Simulation summary

rhombohedral Co₄Mn₂SiSb (space group R-3m, no. 166)
functional: LDA (VWN)
net spin moment: 1.23 μ_B/atom

rhombohedral Cu₃NaO₂ (space group R-3m, no. 166), under an applied pressure of 10 GPa
functional: GW (G₀W₀@PBE)
computed smallest direct gap: 2.579 eV

hexagonal Sr₃BAsO₃ (space group P6₃/mmc, no. 194)
functional: MACE-MPA-0 (machine-learned potential)
Hill shear modulus: 39.71 GPa
Young's modulus (Voigt–Reuss–Hill average): 97.10 GPa
elastic stiffness coefficient c11: 131.1 GPa
elastic stiffness coefficient c12: 38.72 GPa
elastic stiffness coefficient c13: 24.61 GPa
elastic stiffness coefficient c33: 96.21 GPa

tetragonal ordered Sn₀.₁₂₅Si₀.₈₇₅ (space group P-4m2, no. 115)
functional: SevenNet-0 (machine-learned potential)
incompressibility: 78 GPa

tetragonal NiCoK₂F₆ (space group P4/mmm, no. 123), +1% biaxial strain parallel to (001), zero out-of-plane strain
functional: PBEsol
remark: doubtful: the run may have ended in a false, metastable or unconverged electronic or spin state
average DOS within approximately ±0.2 eV of the Fermi level: 0.778 states/eV per atom
spin polarization ratio near the Fermi energy: -67.96 %
largest atomic spin magnetic moment: 2.609 Bohr magnetons
strain energy per atom: 0.106 meV atom⁻¹
direction-averaged in-plane stress σip (positive for tension): 1.909 GPa

ZrHf₂S₆, sheet
functional: PBEsol
unit cell dimension a: 3.606 Å
lattice parameter b: 18.73 Å
average distance from each atom to its closest neighbor: 2.528 Å
height difference Δz between the highest and lowest atoms: 2.899 Å
minimum first-shell distance around Zr: 2.546 Å
distance from zirconium to the furthest atom in its first coordination sphere: 2.552 Å

ThRu2 (space group Fd-3m), +2% biaxial strain in the (001) plane
functional: PBEsol
min. optical phonon freq. at Γ (imag. as negative): 23.98 1/cm

InP (indium(III) phosphide)
functional: HSE06
computed band gap: 1.04 eV
experimental value: band gap = 1.34 eV (zinc blende, 300 K)

PbSn₃O₄, sheet, +1.6% in-plane uniaxial strain perpendicular to the shortest lattice vector, other dimensions fixed
functional: PBE
remark: doubtful
valence band maximum below the vacuum level: 5.34 eV

rock-salt YN (space group Fm-3m)
functional: r2SCAN
volume: 14.7 Å³/atom
experimental value: volume = 14.50 Å³/atom (diffraction)

tetragonal ZnAgMn₂ (space group P4/mmm, no. 123)
functional: RPBE
remark: not the ground state
net spin moment: 1.77 μ_B/atom

WVN2 (space group P3m1), +5.4% shear strain between [1-100] and [11-20]
functional: revPBE
average DOS within approximately ±0.2 eV of the Fermi level: 0.874 states/eV per atom
strain energy per atom: 8.009 meV atom⁻¹
shear stress τ: 3.912 GPa

PtSnSe₄, sheet
functional: optB88-vdW
valence band maximum below the vacuum level: 5.78 eV

rhombohedral ordered PbHf₀.₅Zr₀.₅O₃ (space group R3m, no. 160), +1% strain applied along the [11-20] axis
functional: PBE
remark: doubtful
mh* (harmonic average over directions): 0.746 m_e

cubic CuCoW₆ (space group Pm-3, no. 200)
functional: MACE-MPA-0 (machine-learned potential)
formation energy from the elements: 0.15 eV atom⁻¹

monoclinic ordered W₀.₂₅Mo₀.₇₅S₁.₅Se₀.₅ (space group Pm, no. 6), -0.5% strain applied along the [010] axis
functional: PET-OMat-S+D3(BJ) (machine-learned potential)
strain energy per atom: 0.258 meV atom⁻¹
uniaxial tensile stress (negative in compression): -0.945 GPa

cubic BeCl₂ (beryllium chloride) (space group Fm-3m, no. 225)
functional: LDA
relative energy vs. the Ibam polymorph: 983.3 meV atom⁻¹

cubic ordered Ba₀.₂₅Ca₀.₇₅ (space group Fm-3m, no. 225), lattice fixed to that of BaSr₃
functional: PBE+SOC
incompressibility: 7 GPa

tetragonal SnTiPb₂O₆ (space group P4/mmm, no. 123)
functional: PBE0
computed smallest direct gap: 3.792 eV

cubic ordered Ba₀.₅Sr₀.₅Zr₀.₅Ti₀.₅O₃ (space group F-43m, no. 216), ε_biax = +1% in the (001) plane
functional: GLLB-SC
computed band gap: 4.66 eV

tetragonal Ni₃PdCo₃Fe (space group P-4m2, no. 115), +2.4% [001] uniaxial strain, lateral dimensions fixed
functional: LDA
average DOS within approximately ±0.2 eV of the Fermi level: 1.182 states/eV per atom
spin polarization ratio near the Fermi energy: -68.26 %
largest atomic spin magnetic moment: 2.546 Bohr magnetons

orthorhombic Mn₂NaKO₃ (space group P2₁2₁2₁, no. 19)
functional: r2SCAN
net spin moment: 0.00 μ_B/atom

zinc-blende aluminum nitride
functional: PBE+D3(BJ)
remark: without LO-TO splitting
maximum zone-center phonon frequency (no LO-TO splitting): 655 1/cm
experimental value: AlN (F-43m): highest zone-centre phonon = 646 cm⁻¹ (film, infrared spectroscopic ellipsometry)

monoclinic Sn₂In₃Ni₃ (space group Pm, no. 6)
functional: WC
average DOS within approximately ±0.2 eV of the Fermi level: 0.442 states/eV per atom